| formula | space group | case | lab value | functional | result |
|---|---|---|---|---|---|
| InGa4YN6 | P3m1 | - | - | PBEsol | cell parameter a 3.325 Å; lattice constant c 16.35 Å |
| alpha2-Ti3Ga | - | - | volume = 16.54 Å³/atom (diffraction) | r2SCAN | volume 16.2 Å³/atom |
| CuHfTiSb3 | Pmm2 | H_i× defect, 24-atom host supercell | - | PBEsol | average DOS within approximately ±0.4 eV of the Fermi level 0.561 states/eV per atom |
| Al2B3N4P | Cm | - | - | PBEsol | cell parameter a 9.216 Å; b-axis lattice constant 2.899 Å; lattice constant c 7.234 Å |